formula; space group; system; theory; remark; bulk modulus [GPa]; experiment
δ-WN; P-6m2; -; PBEsol; -; 407; bulk modulus 383 GPa
ordered TiSe0.5Te1.5; #156; -; PBE+D3(BJ); -; 38; -
Ru3Cu; #187; -; PET-OMat-S (machine-learned potential); -; 237; -
GeSSe; #156; -; PBE+D3(BJ); -; 40; -
MgCo2O4; #227; started as Fd-3m; MACE-MPA-0 (machine-learned potential); -; 150; -
YCo6Ge6; #191; -; PET-OMat-S (machine-learned potential); -; 157; -
Ga7N2P3As2; #8; -; GFN1-xTB (tight binding); -; 69; -
ScSb; #225; on the lattice of ScBi; PBE; -; 49; ScSb (Fm-3m): bulk modulus 58 GPa (powder, synchrotron X-ray diffraction under pressure)
BAlAsSb; #25; -; MACE-MPA-0 (machine-learned potential); doubtful: it relaxed to a cell whose proportions differ from the given one's by over 8%; 79; -
ordered SbAl0.5Ga0.5N2; #6; -; SevenNet-l3i5 (machine-learned potential); -; 75; -
Sc2AlN3; #139; -; PBE; -; 202; -
cubic Laves phase ZrV2; -; -; SevenNet-0 (machine-learned potential); -; 138; bulk modulus 135.1 GPa (resonant ultrasound spectroscopy)
EuSrVO4; I4mm; -; PET-OMat-S (machine-learned potential); -; 129; -
AuMnV2O7; #5; -; PET-OMat-S (machine-learned potential); -; 66; -
SnSe2; I-42d; -; PBE; -; 10; -
Ba3ZrHf2O9; P-3m1; -; r2SCAN; -; 168; -